First-principles data

crystal & space group & case & theory & remark & result & measured \\
\hline
AuGaSe2 & Ibam & - & r²SCAN+D3(BJ) & - & density 7.685 g/cm3; mean NN distance 2.523 angstrom; lattice parameter a 6.024 angstrom; b 10.32 angstrom; lattice parameter c 5.902 angstrom; avg. NN distance at the Au site (8 neighbors) 2.871 angstrom & - \\
cubic LaMn$_7$O$_{12}$ & - & 8 GPa & N12 & - & DOS within ~0.4 eV of E$_F$ 0.657 states/eV per atom; spin polarization near the Fermi level -40.71 %; maximum local spin moment 3.572 μ_B & LaMn7O12 (monoclinic quadruple perovskite I2/m, C2/m) at ambient pressure: ordered moment 3.86 μB (for Mn, 1.5 K, neutron powder diffraction) \\
K2ScTlCl6 & R3 & - & HSE06 & - & theoretical smallest direct gap 4.884 eV & - \\
C$_{30}$H$_{18}$ & C2/c & 2 GPa & r²SCAN+D3(BJ) & - & m$_h$* (harmonic average over directions) 1.224 m_e & - \\
Sr-Cd-Zn-Ag compound SrCd$_6$ZnAg$_3$ & Amm2 & - & PBEsol & - & volume 21.3 A^3/atom & - \\
gallium bismuth selenide (GaBiSe$_2$) & R$\bar{3}$m & - & LDA & - & compression modulus 49 GPa & - \\
Cs$_2$CuSnTeSe$_3$ & Cm & - & HSE06 & - & maximum local spin moment 0.284 μ_B & - \\
ordered Ta$_{0.5}$Nb$_{0.5}$NiSi & Pmn2$_1$ & 4 GPa & HISS & - & volume 12.9 A^3/atom & - \\
1T-NbS$_2$ & P$\bar{3}$m1 & 1 GPa & rVV10 & - & DOS within ~0.2 eV of E$_F$ 0.636 states/eV per atom; Fermi-surface average of v$_F$ 4.227 10⁵ m/s & - \\
Ag-Cu-Al compound Ag$_2$Cu$_4$Al & R3m & - & PET-OMat-S (machine-learned potential) & - & formation energy per atom 0.05 eV per atom & - \\
lutetium vanadium nickel oxide (Lu$_2$VNiO$_6$) & R$\bar{3}$ & - & r2SCAN & - & theoretical VBM–CBM gap 0.45 eV & - \\
Mg-Y-Au compound MgYAu$_2$ & Amm2 & - & r2SCAN & - & density 9.623 g/cm3; mean NN distance 2.867 angstrom; lattice parameter a 4.365 angstrom; b 3.771 angstrom; lattice parameter c 10.63 angstrom; shortest interatomic distance involving Au 2.855 angstrom & - \\
delta-WC & - & - & r2SCAN & - & DOS within ~0.2 eV of E$_F$ 0.131 states/eV per atom; G$_H$ 295.4 GPa; Hill-averaged Young's modulus 712.5 GPa; elastic stiffness c11 735.2 GPa; elastic stiffness c12 241.3 GPa; elastic stiffness c13 176.5 GPa & shear modulus 274 GPa (δ-WC, hexagonal), Young's modulus 706 GPa (hexagonal), C11 720 GPa (single crystal), C12 254 GPa (single crystal, ultrasonic pulse-echo), C13 267 GPa (single crystal) \\
rhodochrosite (MnCO3) & R-3c & - & PBEsol & - & maximum local spin moment 4.450 μ_B & ordered moment 5 μB (calcite, for Mn) \\
tantalum osmium silver oxide (TaOsAgO$_6$) & P312 & under biaxial strain of +2% in the (0001) plane, other dimensions fixed & HSE06 & - & theoretical VBM–CBM gap 0.00 eV & - \\
Ta-Pb compound Ta$_5$Pb & Cmmm & - & AM05 & - & DOS within ~0.2 eV of E$_F$ 0.723 states/eV per atom & - \\
potassium palladium mercury chloride (K$_2$PdHg$_2$Cl$_8$) & C2/m & under biaxial strain of +3% in the (100) plane, other dimensions fixed & HSE06 & - & theoretical smallest direct gap 3.555 eV; strain energy 2.445 meV per atom; average of the two in-plane principal stresses (tension taken as positive) 0.465 GPa & - \\
rock-salt RbCl & Fm$\bar{3}$m & - & PBEsol & - & static k value 5.3 & static permittivity 4.92 (298 K) \\
Ti2CrIr2CuGa2 & P-4m2 & P-4m2 order with 100% unlike pairs & PBEsol+DMFT & - & largest local d moment surviving at long times in the paramagnet 1.909 μ_B; maximum equal-time d-shell moment 2.653 μ_B; mass enhancement m*/m 2.848 & - \\
BAl$_4$N$_2$P$_3$ & I$\bar{4}$m2 & - & r2SCAN & - & formation energy per atom -0.77 eV per atom & - \\
Ta-V-Co compound Ta$_4$VCo$_5$ & P4/mmm & - & PBEsol & doubtful & magnetic moment per atom 0.00 Bohr magnetons per atom & - \\
Ti-Fe compound Ti$_2$Fe & I4/mmm & under biaxial strain of +0.5% in the (110) plane & PBEsol & - & volume 13.8 A^3/atom & - \\
LiGaS2 & I-42d & - & r2SCAN & - & photon energy at which the absorption coefficient reaches 10 μm⁻¹ 4.234 eV; power reflection coefficient at 589 nm 15.87 %; n(589 nm) 2.324; optical extinction coefficient at a wavelength of 589 nm 0.000; n(193 nm) 2.603; optical extinction coefficient at a wavelength of 193 nm 1.588 & - \\
Al2Ti2O7 & C2/c & at 12 GPa & TPSS & - & m$_h$* (harmonic average over directions) 2.399 m_e & - \\